Calculated properties

Within r2SCAN meta-GGA, a substitutionally disordered alloy of Cu$_{2}$ZnSi$_{0.875}$Sn$_{0.125}$S$_{4}$ [Pmn2$_{1}$, No. 31] is found to have a cell volume per atom of 18.1 Å³/atom.

Within r2SCAN meta-GGA, LaCo5P3 [Cmcm] is found to have a cell volume per atom of 13.1 Å³/atom.

A substitutionally disordered alloy of Ta$_{0.25}$Ti$_{0.75}$Fe$_{2}$ [P6$_{3}$/mmc, No. 194] was studied in r2SCAN meta-GGA, where its cell volume per atom equals 13.3 Å³/atom.

Within r2SCAN meta-GGA, a substitutionally disordered alloy of CoZr$_{0.5}$Al$_{0.5}$ [Pm$\bar{3}$m, No. 221] is found to have a cell volume per atom of 14.0 Å³/atom.

Within r2SCAN meta-GGA, a substitutionally disordered alloy of LaIn$_{0.125}$Y$_{0.875}$O$_{3}$ [Pnma, No. 62] is found to have a cell volume per atom of 15.1 Å³/atom.

Within r2SCAN+U, Cs2Ni(NO3)4 [P-1] is found to have a cell volume per atom of 15.9 Å³/atom.

Within r2SCAN+rVV10, Ag$_{2}$PdBr$_{5}$ [Cmcm, No. 63] is found to have a cell volume per atom of 27.2 Å³/atom.

C$_{5}$H$_{8}$NO$_{8}$PSr$_{2}$ [P$\bar{1}$, No. 2] was studied in r2SCAN+rVV10, where its cell volume per atom equals 10.6 Å³/atom. Experimentally, it has a volume of 10.93 Å³/atom (295 K, diffraction).

Ag$_{2}$ZnSiO$_{4}$ [Pc, No. 7] was studied in r2SCAN meta-GGA, where its cell volume per atom equals 13.0 Å³/atom. As measured, it has a volume of 12.98 Å³/atom (diffraction).

Within r2SCAN meta-GGA, a substitutionally disordered alloy of Ge$_{0.025}$Zr$_{0.975}$O$_{2}$ [P2$_{1}$/c, No. 14] is found to have a cell volume per atom of 11.8 Å³/atom.

Within r2SCAN+U, a random alloy of GdV0.625Ti0.375O3 [Pnma] is found to have a cell volume per atom of 11.7 Å³/atom.

A substitutionally disordered alloy of Ti$_{0.75}$Ir$_{0.25}$O$_{2}$ [P4$_{2}$/mnm, No. 136] was studied in r2SCAN meta-GGA (remark: Its Ir was calculated without spin, though such an ion may have a moment. In our three tests the state with spin was the lower, so these values may be a wrong state's), where its cell volume per atom equals 10.5 Å³/atom.